First-principles data

Within GGA-PBEsol, AlPO4 (I-4) is found to have a ρ of 2.141 g/cm³, a unit cell dimension a of 5.050 Å, a unit-cell edge length c of 7.417 Å and a mean Al-site bond distance (CN = 4) of 1.743 Å. In experiments on AlPO4 (hexagonal, P3121), the density is 2.59 g/cm³ (298 K).

Within GGA-PBEsol, ε1-Cu3Ge (Pmmn) is found to have a ρ of 8.904 g/cm³, an average nearest-neighbor distance of 2.563 Å, a unit cell dimension a of 4.170 Å, a lattice parameter b of 5.208 Å, a unit-cell edge length c of 4.522 Å and a mean Ge-site bond distance (CN = 12) of 2.591 Å. In experiments on it, a = 4.2 Å (on the paper's own axes).

Within GGA-PBE, Li2AgAl (Fm-3m) is found to have a ρ of 4.010 g/cm³, an average nearest-neighbor distance of 2.715 Å, a unit cell dimension a of 6.269 Å and a mean Al-site bond distance (CN = 8) of 2.715 Å.

Within GGA-PBEsol, Zr4Co7Ge6 (Im-3m) (+0.8% biaxial strain in the (001) plane) is found to have a ρ of 8.473 g/cm³, an average nearest-neighbor distance of 2.490 Å, a min. Co–1NN distance of 2.397 Å, a maximum first-shell Co–neighbour separation r_max of 2.504 Å and a strain along the (001) plane normal of -0.630 %.

GeInSbSe4 (I-4m2) was studied in GGA-PBEsol, where its ρ equals 6.001 g/cm³, its average nearest-neighbor distance equals 2.768 Å, its unit cell dimension a equals 5.613 Å, its unit-cell edge length c equals 10.98 Å and its mean In-site bond distance (CN = 6) equals 2.786 Å.

PbGe (F-43m) was studied in GGA-PBEsol, where its ρ equals 7.354 g/cm³, its average nearest-neighbor distance equals 2.738 Å, its unit cell dimension a equals 6.322 Å and its mean Pb-site bond distance (CN = 4) equals 2.738 Å.

ordered AlAs0.5P0.5 (P3m1) was studied in DFT-LDA, where its ρ equals 3.117 g/cm³, its average nearest-neighbor distance equals 2.387 Å, its unit cell dimension a equals 3.911 Å, its unit-cell edge length c equals 12.86 Å and its mean P-site bond distance (CN = 4) equals 2.377 Å.

Within GGA-PBEsol, Fe2PtPd5 (P4/mmm) is found to have a ρ of 12.40 g/cm³, an average nearest-neighbor distance of 2.702 Å, a unit cell dimension a of 3.822 Å, a unit-cell edge length c of 7.688 Å and a mean Fe-site bond distance (CN = 12) of 2.708 Å.

Within GGA-PBEsol, LaCuGe (P63/mmc) is found to have a ρ of 7.175 g/cm³, an average nearest-neighbor distance of 2.709 Å, a unit cell dimension a of 4.282 Å, a unit-cell edge length c of 8.020 Å and a mean Ge-site bond distance (CN = 3) of 2.472 Å.

Within GGA-PBE, NaZnSn (P63/mmc) is found to have a ρ of 4.940 g/cm³, an average nearest-neighbor distance of 2.919 Å, a unit cell dimension a of 4.752 Å, a unit-cell edge length c of 7.118 Å and a mean Zn-site bond distance (CN = 3) of 2.744 Å.

Within GGA-PBE, Al4PAs3 (Pmm2) is found to have a ρ of 3.299 g/cm³ and an average nearest-neighbor distance of 2.438 Å.

SnC2SiO8 (Immm) was studied in GGA-PBEsol, where its ρ equals 4.537 g/cm³, its average nearest-neighbor distance equals 1.483 Å, its unit cell dimension a equals 4.931 Å, its lattice parameter b equals 6.335 Å, its unit-cell edge length c equals 7.001 Å and its mean C-site bond distance (CN = 6) equals 1.801 Å.

Within GGA-PBEsol, ZnSnO3 (R32) is found to have a ρ of 6.768 g/cm³, an average nearest-neighbor distance of 2.029 Å, a unit cell dimension a of 5.270 Å, a unit-cell edge length c of 14.21 Å and a mean Zn-site bond distance (CN = 6) of 2.146 Å.

Within GGA-PBE, ReRu (R-3m) is found to have a ρ of 16.59 g/cm³, an average nearest-neighbor distance of 2.727 Å, a unit cell dimension a of 2.731 Å, a unit-cell edge length c of 13.35 Å and a shortest interatomic distance involving Ru of 2.727 Å.

Within GGA-PBE, YTiO3 (R-3c) is found to have a ρ of 5.235 g/cm³, an average nearest-neighbor distance of 2.064 Å, a unit cell dimension a of 5.580 Å, a unit-cell edge length c of 13.04 Å and a mean Ti-site bond distance (CN = 6) of 2.024 Å.

Within GGA-PBE, AlGa5N6 (P31m) is found to have a ρ of 5.498 g/cm³, an average nearest-neighbor distance of 1.940 Å, a unit cell dimension a of 5.547 Å, a unit-cell edge length c of 5.210 Å and a mean Ga-site bond distance (CN = 4) of 1.970 Å.

NiAsO3 (R3c) was studied in GGA-PBEsol (remark: not the ground state), where its ρ equals 5.829 g/cm³, its average nearest-neighbor distance equals 1.875 Å, its unit cell dimension a equals 5.019 Å, its unit-cell edge length c equals 14.23 Å and its mean Ni-site bond distance (CN = 6) equals 2.068 Å.

Within DFT-LDA, Pb2SnTiO6 (P4/mmm) is found to have a ρ of 8.993 g/cm³, an average nearest-neighbor distance of 2.114 Å, a unit cell dimension a of 3.977 Å, a unit-cell edge length c of 7.904 Å and a mean Sn-site bond distance (CN = 6) of 2.009 Å.

Within GGA-PBEsol, CsRbHfI6 (F-43m) is found to have a ρ of 5.092 g/cm³, an average nearest-neighbor distance of 3.098 Å, a unit cell dimension a of 11.47 Å and a mean Hf-site bond distance (CN = 6) of 2.824 Å.

Within GGA-PBEsol, PrLiOS (P4/nmm) is found to have a ρ of 5.072 g/cm³, an average nearest-neighbor distance of 2.352 Å, a unit cell dimension a of 3.869 Å, a unit-cell edge length c of 8.569 Å and a mean Pr-site bond distance (CN = 4) of 2.287 Å.

Sr2Mn2O5 (P4/mmm) (initially P4/mmm) was studied in GGA-PBEsol (remark: not the ground state), where its ρ equals 5.532 g/cm³, its average nearest-neighbor distance equals 2.053 Å, its unit cell dimension a equals 5.430 Å, its unit-cell edge length c equals 3.717 Å and its shortest interatomic distance involving Mn equals 1.858 Å.

Within GGA-PBE, AlP2 (P6/mmm) is found to have a ρ of 3.110 g/cm³, an average nearest-neighbor distance of 2.533 Å, a unit cell dimension a of 4.091 Å, a unit-cell edge length c of 3.276 Å and a mean P-site bond distance (CN = 3) of 2.362 Å.

Within GGA-PBEsol, NiFeTiO5 (Amm2) is found to have a ρ of 4.908 g/cm³, an average nearest-neighbor distance of 1.866 Å, a unit cell dimension a of 9.472 Å, a lattice parameter b of 3.673 Å, a unit-cell edge length c of 9.428 Å and a mean Ni-site bond distance (CN = 6) of 1.954 Å.

Within GGA-PBEsol, AgAuMn2As2 (P-4m2) is found to have a ρ of 9.385 g/cm³, an average nearest-neighbor distance of 2.539 Å, a unit cell dimension a of 3.714 Å, a unit-cell edge length c of 7.241 Å and a mean Au-site bond distance (CN = 12) of 2.885 Å.